Calculated properties

Measurements on bulk SiO2 (P42/mnm) find an optical gap of 8.75 eV (single crystal, 290 K, optical absorption threshold). Calculations on the (100) facet of rutile-type silicon dioxide (8.4 Å thin film) with LAK yield a calculated E_gap of 5.68 eV.